tetragonal ScAlN<sub>2</sub> in P4mm, #99, Ti atom occupying a Sc lattice site (site 1 of 3), 1 in 12 by HSE06 hybrid DFT (remark: doubtful: it includes the strain energy of another functional's geometry) → ΔE<sub>sub</sub> 0.4 eV
orthorhombic WMoSiGe<sub>3</sub> in Amm2, #38 by r²SCAN-L → D(E) averaged from about 0.4 eV below to about 0.4 eV above E<sub>F</sub> 0.215 states/eV per atom
NaTl2MnCl6 in I4/m by r2SCAN meta-GGA → highest spin magnetic moment among all atomic sites 3.733 μ_B
Hf4O in R-3, neutral H interstitial, 30-atom cell, O-rich by HSE06 hybrid DFT (remark: doubtful: it includes the strain energy of another functional's geometry) → formation energy -0.3 eV
tetragonal CaCuO<sub>2</sub> in P4/mmm, #123, Pd atom occupying a Cu lattice site, 1 in 8 by HSE06 hybrid DFT → D(E) averaged from about 0.4 eV below to about 0.4 eV above E<sub>F</sub> 0.143 states/eV per atom
tetragonal Zr<sub>2</sub>FeIn(110) surface in P4/mmm, #123, 6.7 Å film by HSE06 hybrid DFT → D(E) averaged from about 0.2 eV below to about 0.2 eV above E<sub>F</sub> 0.419 states/eV per atom, electron spin polarization in an energy window around E<sub>F</sub> 13.31 %
triclinic In<sub>5</sub>AlAs<sub>2</sub>Sb<sub>4</sub> in P1, #1, P atom occupying a Sb lattice site (site 2 of 4), 1 in 12 by HSE06 hybrid DFT → computed E<sub>LUMO</sub> − E<sub>HOMO</sub> 0.130 eV
monoclinic Zr<sub>6</sub>N<sub>5</sub>(110) surface in C2/m, #12, 4.6 Å film by DFT (PBEsol) → computed electronic band gap 0.0 eV
orthorhombic Sr<sub>2</sub>In<sub>3</sub> in Fdd2, #43, neutral vacant In site (10-fold site), 30-atom cell, In-rich by r2SCAN meta-GGA → formation energy 1.0 eV
WAlO4 in C2/m, Se substituting for W, 1 in 6 by HSE06 hybrid DFT → ΔE<sub>sub</sub> 5.8 eV
hexagonal Mo<sub>2</sub>CSi in P-6m2, #187 by HSE06 hybrid DFT → D(E) averaged from about 0.2 eV below to about 0.2 eV above E<sub>F</sub> 0.276 states/eV per atom, Fermi-surface average of v<sub>F</sub> 5.528 10⁵ m/s
Y2NiF8 in C2/m, (001) surface, 8.6 Å film by r²SCAN+rVV10 → magnetization M 0.2 Bohr magnetons per atom
β-SbO2 in C2/c, (001) surface, 3.9 Å film by DFT (PBEsol) (remark: doubtful) → workfunction 6.1 eV
trigonal cobalt(II) fluorosulfate (CoS<sub>2</sub>O<sub>6</sub>F<sub>2</sub>) in P-3, #147 by HISS (remark: doubtful) → direction-averaged hole mass m<sub>h</sub> (harmonic mean) 4.606 m_e
tetragonal Pd<sub>2</sub>Au<sub>16</sub>In<sub>9</sub> in I4mm, #107, close pair by r2SCAN meta-GGA → a-axis length 11.00 angstrom, length of lattice vector c 8.477 angstrom, closest separation of the Pd atom pair 2.941 angstrom
tetragonal Ba<sub>2</sub>SrInO in P4/mmm, #123, Rb atom occupying a Ba lattice site, 1 in 12 by DFT (PBEsol) → D(E) averaged from about 0.4 eV below to about 0.4 eV above E<sub>F</sub> 0.642 states/eV per atom
trigonal bismuth selenobromide (BiSeBr) in P3m1, #156, sheet, 1 layer by HLE17 → computed lowest direct band-gap energy E<sub>dir</sub> 2.382 eV; vs experiment: BiSeBr (Pnma): smallest direct gap 1.54 eV (film, room-temperature photoluminescence peak)
tetragonal TiRh<sub>5</sub>Zn<sub>2</sub> in I4/mmm, #139, neutral vacant Rh site (next to 8 Rh and 4 Ti), 32-atom cell by HSE06 hybrid DFT → D(E) averaged from about 0.4 eV below to about 0.4 eV above E<sub>F</sub> 0.467 states/eV per atom
rhombohedral Zn<sub>2</sub>InAl<sub>3</sub>O<sub>8</sub> in R-3m, #166, neutral Zn antisite on the Al site, 28-atom cell, from the pure elements by HSE06 hybrid DFT (remark: doubtful: it includes the strain energy of another functional's geometry) → formation energy 6.7 eV
trigonal VPt<sub>4</sub>SSe<sub>9</sub> in P3m1, #156, neutral vacant Pt site (site 2 of 4), 45-atom cell, from the pure elements by PET-OMat-S (machine-learned potential) (remark: doubtful: it includes the strain energy of another functional's geometry) → formation energy 3.1 eV
Ge₂Rh₂U(100) surface in #129, 4.1 Å thick by HSE06 hybrid DFT (remark: not the ground state; doubtful) → workfunction 3.8 eV
tetragonal Y<sub>2</sub>Sb in P4/nmm, #129 by PET-MAD-S 1.6 (machine-learned potential) → mean atomic volume 29 Å3/atom
rhombohedral Zr<sub>4</sub>O in R-3, #148, neutral vacant Zr site (14-fold site), 30-atom cell, Zr-rich by PET-OMat-S (machine-learned potential) → formation energy 2.3 eV
M-type lutetium tantalate, Mn atom occupying a Lu lattice site, 1 in 4 by r2SCAN meta-GGA → ΔE<sub>sub</sub> 6.2 eV